Computed values

According to r2SCAN+rVV10, Sn2AsI2 [P-3m1] has a formation energy of -0.27 eV per atom.
At the r²SCAN level, LuYCu2Sn2 [P3m1] shows a formation energy of -0.64 eV per atom.
At the r²SCAN level, V2O5 [P4] (spin-restricted) shows a formation energy of -2.46 eV per atom. As measured, V2O5 (Pmmn) has a formation enthalpy of -373 kcal/mol (298 K).
According to r²SCAN, Na3NO4 [Cm] has a formation energy of -1.09 eV per atom.
At the r²SCAN level, Li2WO4·H2O [P2_1] shows a formation energy of -2.00 eV per atom.
At the r²SCAN level, Li6TiSi2O9 [Cmc2_1] shows a formation energy of -2.75 eV per atom.
According to r²SCAN, ScP [P-6m2] has a formation energy of -1.35 eV per atom. In the lab, ScP (Fm-3m) shows a formation enthalpy of -343 kJ/mol (298 K, Knudsen effusion at 1767-2209 K).
At the r2SCAN+rVV10 level, RbMgCl3 [P6_3/mmc] shows a formation energy of -2.30 eV per atom.